Simulation summary

compound	symmetry	case	method	remark	result	experiment
Sc4GeAlC2	P-6m2	+3% uniaxial strain along [0001]	PBE	-	volume 17.6 A^3/atom	-
B₂NP	P3̄m1	-	rev-vdW-DF2	-	formation energy 1.09 eV per atom	-
CoSc₃GeSi	Pnma	-	PBE	-	largest single-site spin moment (m_max) 0.000 Bohr magnetons	-
MoHfN₂	P3̄m1	-	MACE-MPA-0 (machine-learned potential)	without LO-TO splitting	ω_max(Γ) 471 cm⁻¹	-
PtRh	R3̄m	shear strain of +1.12% between the [0001] and [112̄0] directions	PBEsol	-	computed bandgap 0.00 eV	-
ordered In₀.₇₅Ga₀.₂₅Se	Cm	uniaxial strain ε = +1.2% along [010]	PET-OMat-S+D3(BJ) (machine-learned potential)	-	volume 28.3 A^3/atom	-
Cd₂AsI	-	2D sheet	HSE06	doubtful	electron affinity 3.57 eV	-
CaTbMn2O6	Pmn21	-	PBE+U	-	cell parameter a 7.560 Å; b-axis lattice constant 5.553 Å; unit-cell edge length c 5.356 Å	-
MgNiO2	C2/m	-0.75% biaxial strain in the (001) plane	HSE06	-	magnetic moment 0.50 μ_B/atom	-
C54 TiSi2	Fddd	at 6 GPa	PET-MAD-S 1.6 (machine-learned potential)	-	volume 13.3 A^3/atom	TiSi2 (Fddd) at ambient pressure: volume 14.14 Å³/atom (diffraction)
WN	P6₃/mmc	-	LDA	-	density of states N(E) averaged over approximately EF ± 0.2 eV 0.311 states/eV per atom	-
WNb₃O₈	Cmmm	-	LDA	-	formation energy -2.82 eV per atom	-
CsRbSr2Cl6	Amm2	-	PET-OMAD-S+D3(BJ) (machine-learned potential)	-	volume 30.4 A^3/atom	-
β-Sn	I4₁/amd	-	r²SCAN	-	density of states N(E) averaged over approximately EF ± 0.2 eV 0.445 states/eV per atom; average Fermi velocity 13.34 10⁵ m/s; total energy with respect to the diamond structure 117.9 meV/atom	-
GeSc₄Te₇	P3̄m1	-	LDA	-	lowest zone-center optical phonon frequency (negative if imaginary) 17.18 cm⁻¹	-
ordered In₀.₂₅Al₀.₇₅Sb	R3m	same cell size and shape as InGa₃Sb₄	HSEsol	-	computed bandgap 1.37 eV	-
NaLaTi2O6	Cmmm	-	HSEsol	-	computed bandgap 2.98 eV	-
Heusler SnHfRu₂	Fm3̄m	-	MACE-MPA-0 (machine-learned potential)	-	K0 221 GPa	-
RbLaAu4O8	I-4	-	PBEsol	doubtful: the k-points may have missed a band edge, or a crossing of bands	effective mass of electrons 1.33 m_e	-
Se	P3121	-	PBEsol+D3(BJ)	doubtful: the gap is so narrow that the bands may be crossed or inverted	computed min. direct gap 0.162 eV	smallest direct gap 1.95 eV (at an unstated temperature)
Ni₃PtSi₄	R3	-3% (0001) biaxial strain	PBEsol	-	cell parameter a 6.307 Å; unit-cell edge length c 8.244 Å; mass density 8.481 g cm⁻³; mean distance to the closest neighbouring atom 2.366 Å; shortest bond length from Pt to its first coordination sphere 2.435 Å; longest Pt–X distance (X = first-shell neighbor) 2.834 Å	-
Ni₃Co₃FeGe	P4mm	-	PET-OMat-S (machine-learned potential)	-	shear modulus (VRH average) 79.40 GPa; polycrystalline Young's modulus (Hill) 203.3 GPa; elastic constant C11 219.9 GPa; elastic constant C12 120.8 GPa; elastic constant C13 124.3 GPa; elastic constant C33 210.0 GPa	-
ordered W₀.₇₅Mo₀.₂₅O₃	P4mm	+2% (001) biaxial strain	PBEsol	-	cell parameter a 5.427 Å; unit-cell edge length c 7.760 Å; mass density 6.099 g cm⁻³; mean distance to the closest neighbouring atom 1.849 Å; shortest bond length from W to its first coordination sphere 1.765 Å; longest W–X distance (X = first-shell neighbor) 1.932 Å	-
FeCrB₄	P6̄m2	uniaxial strain ε = -1% along [11̄00]	PBEsol	-	average transverse strain 0.287 %	-